DFT results

Nb2S3Se in P-3m1; GFN1-xTB (tight binding); N(E) within ~0.4 eV of EF: 1.007 states/eV per atom; largest normal-mode wavenumber at the simulation cell's Brillouin-zone center: 342.7 cm⁻¹; configurational energy relative to the ordered P-6m2 structure containing 15% unlike pairs: 23.36 meV per atom
Zn2MgO3 in P3m1, under biaxial strain of +0.75% in the (0001) plane; PBE; average volume per atom: 12.4 Å³/atom
NbTiCN in R3m; LDA; N(E) within ~0.2 eV of EF: 0.355 states/eV per atom
PtSnS4, freestanding sheet, uniaxial Δa/a0 = +3% at fixed transverse dimensions, with a the shortest lattice vector; r²SCAN; E_vac − E_VBM: 6.55 eV
ZrTaTi6Si8 in Pmm2; r²SCAN; length of lattice vector a: 3.638 Å; b: 7.624 Å; c lattice constant: 8.687 Å; crystallographic density Dx: 5.404 g cm⁻³; average nearest-neighbor distance: 2.624 Å; minimum first-shell distance around Ti: 2.574 Å
VMnLi2F7 in Imma; PBE+U; magnetic moment: 0.27 Bohr magnetons per atom
CaCN2 in R-3m, under biaxial strain of +0.5% in the (0001) plane; PBEsol; ε(0): 8.1
Pt6FeNi7 in P4/mmm; PBE; N(E) within ~0.4 eV of EF: 1.369 states/eV per atom; spin polarisation near the Fermi level: -4.84 %; highest spin magnetic moment among all atomic sites: 2.896 Bohr magnetons
In2Sc5N7 in R-3m, under biaxial strain of +2.25% in the (0001) plane; PBE; length of lattice vector a: 3.319 Å; c lattice constant: 54.47 Å; crystallographic density Dx: 5.296 g cm⁻³; average nearest-neighbor distance: 2.298 Å; minimum first-shell distance around N: 2.277 Å; longest center-to-vertex distance in the N coordination polyhedron: 2.359 Å
Au in Fm-3m; r²SCAN; N(E) within ~0.2 eV of EF: 0.264 states/eV per atom; ⟨vF⟩: 14.40 10⁵ m/s
Sc2YAlO6 in P4/mmm; PBEsol; N(E) within ~0.2 eV of EF: 0.787 states/eV per atom
Zn in R-3m; PBE+D3; average volume per atom: 14.9 Å³/atom; vs lab value: Zn (P63/mmc): volume 15.21 Å³/atom (diffraction)
Ca2NH in P-3m1, at the lattice parameters of Ca2NF; HSE06; calculated energy band gap: 2.65 eV
BaGe in Cmcm, -1% [001] uniaxial strain; PBEsol (remark: doubtful); ⟨vF⟩: 3.016 10⁵ m/s
PbSi3C2Ge2 in P3m1; rVV10; average volume per atom: 17.2 Å³/atom
Cu3AgO2 in Cmce, under biaxial strain of +1% in the (001) plane; r²SCAN; longest center-to-vertex distance in the O coordination polyhedron: 1.826 Å; perpendicular strain ε⊥ along the (001) normal: -2.017 %
Ru2LaNaO6 in I-42m, +1.6% (001) biaxial strain, out-of-plane dimension fixed; SevenNet-0 (machine-learned potential); strain energy: 5.816 meV per atom; average in-plane stress (tensile positive): 4.700 GPa
Nb2WCN2 in P-6m2; SCAN; N(E) within ~0.2 eV of EF: 0.243 states/eV per atom
thortveitite-type Y2Si2O7, -3% (100) biaxial strain, out-of-plane dimension fixed; HSE06@PBE; calculated energy band gap: 6.68 eV
ZnBa2N2 in I4/mmm, under biaxial strain of -1% in the (100) plane; PBE0@PBE; calculated energy band gap: 1.80 eV
WTaSe4 in Pmmn, +2% [001] uniaxial strain; PBE+D3(BJ) (remark: doubtful); N(E) within ~0.4 eV of EF: 0.456 states/eV per atom
TaNbP2 in R-3m; PBE; ΔHf: -0.53 eV atom⁻¹
MgSbSe3 in R-3; PBE+D3(BJ); average volume per atom: 25.8 Å³/atom
HfSi in Pnma, at the lattice parameters of TiSi; PBE; lowest zone-center optical phonon frequency (negative if imaginary): 131.5 cm⁻¹
WSSe in P3m1; SCAN (remark: doubtful: it includes the strain energy of another functional's geometry); energy relative to the P-6m2 ordering: -3.076 meV per atom
CuPt-ordered InAlP2 in R3m, -3.6% biaxial strain in the (0001) plane, other dimensions held; HSE06@PBE; calculated energy band gap: 1.69 eV; vs lab value: Al0.5In0.5P (alloy, F-43m): smallest direct gap 2.61 eV (film, 6e+17 carriers per cm³, p-type cladding layer in laser structure, photoreflectance)
HgSrPBr in Pmm2; PBE; average volume per atom: 31.9 Å³/atom
Sb2SeTe2, freestanding sheet, uniaxial Δa/a0 = +3% at fixed transverse dimensions, with a the shortest lattice vector; PBEsol; E_vac − E_CBM: 4.56 eV
TiMgO3 in C2/c; optB88-vdW; calculated smallest valence-to-conduction band gap at the same k-point: 3.924 eV; vs lab value: TiMgO3 (geikielite, R-3): band gap 3.7 eV
GaAgSSe, freestanding sheet; MS2; N(E) within ~0.2 eV of EF: 0.721 states/eV per atom
GeO2 in P6_322; LDA; hole effective mass mh* harmonically averaged over directions: 2.301 m0
GeSi5N8 in F-43m; PBE (remark: doubtful: it includes the strain energy of another functional's geometry); ΔHf: -0.82 eV atom⁻¹